Calculated properties

crystal, space group, system, lab value, method, remark, result
stannite Cu2ZnSiS4, I-42m, -, "Cu2ZnSiS4 (Pmn21): volume = 18.26 Å³/atom (296 K, diffraction)", r²SCAN, -, mean atomic volume 18 Å³ per atom
Tl3AsS3, "R3m, rhombohedral", "+1.6% biaxial strain in the (0001) plane, other dimensions held", -, SevenNet-0 (machine-learned potential), doubtful: it relaxed to a cell whose proportions differ from the given one's by over 8%, total energy per atom referenced to zero strain 0.715 meV/atom; direction-averaged in-plane stress σ_ip (positive for tension) 0.243 GPa
Ti6C, "P-31m, trigonal", -, -, MS0, -, "near-Fermi-level density of states (DOS, window half-width ≈ 0.2 eV) 0.630 states/eV per atom"
Pb2HfS4, Pbam, -, -, PBEsol, -, formation energy from the elements -1.0 eV atom⁻¹
AgCuS, Cmcm, -2% biaxial strain in the (001) plane, unstrained AgCuS (Cmcm): volume = 18.00 Å³/atom (diffraction), r²SCAN, -, mean atomic volume 18 Å³ per atom
CsAuMnTe2, "Cmme, orthorhombic", spins parallel, -, PBEsol, -, mean atomic volume 33 Å³ per atom
CdAs2S4, R-3m, -, -, HSE06+D3, doubtful, direction-averaged hole mass m_h (harmonic mean) 0.785 m_e
LaTiNO2, "I2_12_12_1, orthorhombic", +1% biaxial strain in the (001) plane, -, r²SCAN, doubtful, direction-averaged hole mass m_h (harmonic mean) 0.956 m_e
Hf2ZrS3Te3, P3m1, -, -, rev-vdW-DF2, -, theoretical electronic band gap 0.0 eV
Li2PbSn, "F-43m, cubic", -, -, PBEsol, -, "near-Fermi-level density of states (DOS, window half-width ≈ 0.2 eV) 0.366 states/eV per atom; average band velocity magnitude at E_F 6.236 10⁵ m/s"
Pt2NiAg3, C2/m, -, -, HSE06, -, theoretical electronic band gap 0.0 eV
Co4FePtNi12, "P-1, triclinic", -2% uniaxial strain along [100], -, EAM (force field), -, mean atomic volume 11 Å³ per atom
1:2 ordered perovskite Ba3MgTa2O9, -, at 3 GPa, -, LDA, -, theoretical min. direct gap 3.481 eV
Rb2CoF6, "Fm-3m, cubic", -, -, r²SCAN, -, largest atomic spin magnetic moment 3.455 μ_B
Mn12Sn5, "R32, rhombohedral", on the lattice of Mn12Ge5, -, BEEF-vdW, -, magnetic moment per atom 0.9 Bohr magnetons per atom
Cu6InSn, "P-6m2, hexagonal", -, -, PET-OMAD-S (machine-learned potential), -, formation energy from the elements 0.0 eV atom⁻¹
CoFe6, "R-3m, rhombohedral", -, -, MACE-MPA-0 (machine-learned potential), -, C11 177.3 GPa; C12 59.47 GPa; C13 23.80 GPa; C33 207.0 GPa; C44 20.32 GPa
Na2YAsO4, "P2/m, monoclinic", -, -, SCAN+rVV10, doubtful: it includes the strain energy of another functional's geometry, formation energy from the elements -2.2 eV atom⁻¹
SrNiSe3, "P6_3mc, hexagonal", -, -, LDA, -, "near-Fermi-level density of states (DOS, window half-width ≈ 0.2 eV) 0.760 states/eV per atom"
NbMoC2, "P-6, hexagonal", -, -, PBEsol, "doubtful: the average over energy may be far from the value at the Fermi level itself, and can even change the other way", "near-Fermi-level density of states (DOS, window half-width ≈ 0.4 eV) 0.563 states/eV per atom"
BaIn2, "P6/mmm, hexagonal", -, -, SevenNet-l3i5 (machine-learned potential), -, mean atomic volume 35 Å³ per atom
La3Co7Pd2, "R-3m, rhombohedral", -, -, PET-OMat-S (machine-learned potential), -, C44 15.67 GPa; polycrystalline Poisson's ratio ν (Hill average) 0.397; longitudinal wave velocity of the polycrystalline aggregate 3.835 km/s; shear sound speed (polycrystalline) 1.584 km/s; Debye temperature from elastic wave velocities 210.1 K
MgMnSe2, "P-4m2, tetragonal", at 1.5 GPa, -, WC, -, magnetic moment per atom 1.2 Bohr magnetons per atom
ZrCo2Sb2, P-3m1, -, -, r²SCAN, -, formation energy from the elements -0.2 eV atom⁻¹
NaCdPS4, "I-4, tetragonal", -, -, TASK, -, direction-averaged hole mass m_h (harmonic mean) 1.853 m_e
NaInTe, Cmcm, -, -, PET-OMat-S (machine-learned potential), without LO-TO splitting, top zone-centre optical mode 184 cm^-1
AgCN, "R3m, rhombohedral", -, -, GLLB-SC, -, m_e* 0.79 m_e
Ag3GaTe4, "I-42m, tetragonal", -, -, PET-OMat-S (machine-learned potential), -, C44 6.08 GPa; polycrystalline Poisson's ratio ν (Hill average) 0.444
CH4, "I-43m, cubic", -, -, r²SCANh, -, theoretical electronic band gap 9.3 eV
Mn5Ru, Amm2, -, -, vdW-DF2, -, mean atomic volume 12 Å³ per atom
K2TaBr6, "Fm-3m, cubic", -1.2% uniaxial strain along [110], -, MACE-MPA-0 (machine-learned potential), -, mean atomic volume 34 Å³ per atom
Pb3CdTe4, R-3m, -2.4% biaxial strain in the (0001) plane, -, r²SCAN, -, m_e* 0.18 m_e